First-principles data

HfNiRhIn [F-43m]
functional: r2SCAN meta-GGA
minimum optical phonon frequency ω_min at the Γ point (imaginary modes negative): 123.1 cm^-1

Ni3Ge [P6_3/mmc], +2.4% uniaxial deformation along [1-100], cell otherwise fixed
functional: GGA-PBEsol
mean density of states in a window of roughly ±0.2 eV centred on E_F: 0.686 states/eV per atom
strain energy per atom: 6.244 meV atom⁻¹
tension-positive uniaxial stress: 7.371 GPa

SrAg [R-3m]
functional: PET-MAD-S 1.6 (machine-learned potential)
minimum optical phonon frequency ω_min at the Γ point (imaginary modes negative): 66.67 cm^-1

RbNaSb2S4 [C2]
functional: GGA-PBEsol
static k value: 26.2

AgGaSe2 [P-4m2], uniaxial [110] strain of +2.4%
functional: PET-OMat-S (machine-learned potential)
orientation-averaged phonon thermal conductivity at room temperature: 2.011 W/m-K
300 K lattice thermal conductivity (LTC) transverse to the c axis: 2.255 W/m-K
κ_L,c(300 K): 1.523 W/m-K
isotopically pure lattice thermal conductivity κ_pure at room temperature, averaged over x, y and z: 2.024 W/m-K
measured: unstrained AgGaSe2 (I-42d): thermal conductivity = 1.1 W/(m K) (single crystal, in the basal plane), thermal conductivity = 1 W/(m K) (single crystal, along c); unstrained AgGaSe2 (chalcopyrite, I-42d): thermal conductivity = 0.011 W/(cm K), or 1.1 W/(m K) (single crystal)

Sc4Co [I4/m], -0.5% biaxial strain in the (100) plane
functional: MACE-MPA-0 (machine-learned potential)
volume per atom: 20.8 Å3/atom

CaCdAsH [P63mc], +1.5% uniaxial strain along [11-20], other dimensions held
functional: optB88-vdW
computed VBM–CBM gap: 1.08 eV

PbSnSeTe [R3m]
functional: PET-OMAD-S (machine-learned potential)
elastic stiffness coefficient c44: 37.50 GPa
Poisson's ratio (Voigt–Reuss–Hill average): 0.334
polycrystalline longitudinal sound velocity: 3.016 km s⁻¹
transverse elastic wave velocity in the polycrystal: 1.506 km s⁻¹
Debye temperature from elastic constants: 162.4 K
measured: PbSnSeTe (alloy, Fm-3m): Debye temperature = 180 K (from elastic constants, from measured sound speeds)